Calculated properties

compound, space group, system, observed, method, volume [Å³/atom]
O2 Rb1 Sc1, "P6₃/mmc, hexagonal", -, volume 14.63 Å³/atom (diffraction), PET-OMat-S (machine-learned potential), 15
MgScIrSi, F-43m, -, -, MS0, 15
Ge1 La1 Ni1, "I4₁md, tetragonal", -, -, r²SCAN, 21
Sr2PdH4, I4/mmm, -, -, PBEsol, 14
ordered Sc₀.₇₅Al₀.₂₅N, "Cmmm, orthorhombic", -0.5% biaxial strain in the (001) plane, -, r²SCAN, 11
α-GaTe, -, +4.5% uniaxial strain along [010], unstrained GaTe (C2/m): volume 29.94 Å³/atom (diffraction), PET-OMat-S+D3(BJ) (machine-learned potential), 30
Fr2 I5 Na3, "C2/m, monoclinic", -, -, r²SCAN, 45
Ag1 Ba1 La1 S3, "Cmcm, orthorhombic", +1.5% uniaxial strain along [001], -, r²SCAN, 27
Cr1 Ge4, "Im3̄m, cubic", -, -, GAM, 19
Pt2CuAl, P4/mmm, -, -, r²SCAN, 14
Cu1 Mo3, "Pm3̄n, cubic", -, -, EAM (force field), 15
Al1 Cu1 S1 Se1, "I2₁2₁2₁, orthorhombic", -, -, PBEsol+U, 20